| formula | space group | system | experiment | functional | remark | net magnetic moment μ [μB/atom] |
|---|---|---|---|---|---|---|
| MoRu₂Ni | P4/mmm, tetragonal | lattice parameters set to NbRu₂Ni values | - | BEEF-vdW | - | 0.00 |
| Fe₂CoPt₈ | C2/m, monoclinic | - | - | r2SCAN | - | 0.99 |
| Fe₂Pt | P3̄m1, trigonal | 20 GPa | - | HSE06 | - | 2.26 |
| Cr6CoAl | P4/mmm | - | - | mBEEF | doubtful | 0.74 |
| Fe₅Ni₆Ga | C2/m, monoclinic | - | - | HSE06 | - | 1.64 |
| BiTl₂FeO₆ | R3, rhombohedral | - | - | TASK | not the ground state | 0.50 |
| MnCoPd₂Ge₈ | I4mm, tetragonal | - | - | PBEsol | not the ground state | 0.12 |
| MnPtNiAl | F4̄3m, cubic | 4 GPa | - | PBEsol | - | 1.03 |
| MgLa₂MoO₆ | R3̄, rhombohedral | - | - | mBEEF | - | 0.20 |
| MnTe₂ | Cmce, orthorhombic | - | - | HSE06 | - | 1.05 |
| MnCoB₂ | Pmc2₁, orthorhombic | 4 GPa | Co0.5Mn0.5B (alloy, Pnma) at ambient pressure: saturation moment per atom = 0.4245 μB (VSM) | LDA | - | 0.20 |
| Fe3Ni | P2/m | -1% uniaxial strain along [100] | - | PBEsol+SOC | - | 2.02 |
| FePtNi3 | Imm2 | on the lattice of FeCoNi3 | - | PBEsol | - | 0.94 |
| Sr₂FeNbO₆ | C2/m, monoclinic | ε_[010] = -1.2%, uniaxial | - | MS-PBEl | not the ground state | 0.10 |
| BaMoPO6 | P312 | - | - | N12 | - | 0.11 |
| Ta₃Nb₂CrC₆ | P3m1, trigonal | - | - | rSCAN | - | 0.19 |
| Au2Ni2TeO6 | C2/m | - | - | r2SCAN | not the ground state | 0.36 |
| OsF₆ | R3̄, rhombohedral | - | - | r2SCAN+D3(BJ) | - | 0.29 |
| LaYMnRh₂ | Pmmn, orthorhombic | - | - | r2SCAN | - | 0.85 |
| Ca₃IrO₆ | Fm3̄m, cubic | - | - | r2SCAN | doubtful: the run may have ended in a false, metastable or unconverged electronic or spin state | 0.00 |
| SrCaFeN₂ | C2/m, monoclinic | ε_[100] = -2.25%, uniaxial | - | PBEsol | - | 0.00 |
| CrAl | Fd3̄m, cubic | biaxially strained by +3% in the (110) plane | - | HSE06 | - | 0.00 |
| CoRh | P3̄m1, trigonal | - | - | r2SCAN | - | 1.27 |
| V2FeCo3 | C2 | +1.5% biaxial strain in the (001) plane | - | PBEsol | - | 0.56 |